As measured, ZnIn2Te4 (I-4) has a band gap of 1.4 eV (roughly, a direct gap, at an unstated temperature, by optical absorption).
Task: estimate the G0W0@PBE result for defect chalcopyrite ZnIn2Te4 (geometry optimized at the r²SCAN+rVV10 level).
Answer: calculated band gap 1.7 eV

As measured, Ni2VGa (Fm-3m) has a = 5.806 Å (diffraction).
Task: estimate the PBEsol result for Heusler Ni2VGa.
Answer: lattice constant a 5.723 Å

In the lab, Rb(H2SeO3)(HSeO3) (P212121) shows a volume of 13.74 Å³/atom (diffraction).
Q: What does RPBE give for orthorhombic Rb(H2SeO3)(HSeO3) (P212121, orthorhombic)?
A: The volume is 18 Å³/atom.

Experiment gives CuGaSe2 (I-42d) a bulk modulus of 71 GPa (chalcopyrite).
Task: estimate the LDA result for chalcopyrite CuGaSe2 (I-42d, tetragonal).
Answer: bulk modulus 78 GPa

Experimentally, ZrGeO4 (I41/a) has a volume of 10.41 Å³/atom (diffraction).
Q: What does BLYP give for scheelite-type ZrGeO4?
A: The volume is 11 Å³/atom.

Q: What does BEEF-vdW give for rutile CrO2 (P42/mnm, tetragonal)?
A: The spin moment of Cr is 1.82 μB.

Task: estimate the revPBE+D3 result for monoclinic CaFeSi2O6 (C2/c, monoclinic) (remark: in its own antiferromagnetic order).
Answer: net moment 0.0 μB/atom

Measurements on Ba2YInSe5 (Cmc21) find a volume of 29.37 Å³/atom (153 K, diffraction).
Task: estimate the revPBE result for orthorhombic Ba2YInSe5 (Cmc21, orthorhombic).
Answer: volume 32 Å³/atom

Experiment gives MoSe2 (P63/mmc) a bulk modulus of 45.7 GPa.
Q: What does PBE+U give for 2H-MoSe2?
A: The bulk modulus is 21 GPa.

Task: estimate the revPBE+D3 result for LiMgVO4 (Cmcm).
Answer: energy of formation -2.5 eV/atom

Task: estimate the MACE-MPA-0 (a learned potential that was trained on PBE), at its own relaxed structure and not DFT's result for Heusler Pd2HfAl (Fm-3m, cubic).
Answer: volume 17 Å³/atom

Task: estimate the r2SCAN0 result for cubic Ba2CoWO6 (Fm-3m, cubic).
Answer: energy of formation -2.8 eV/atom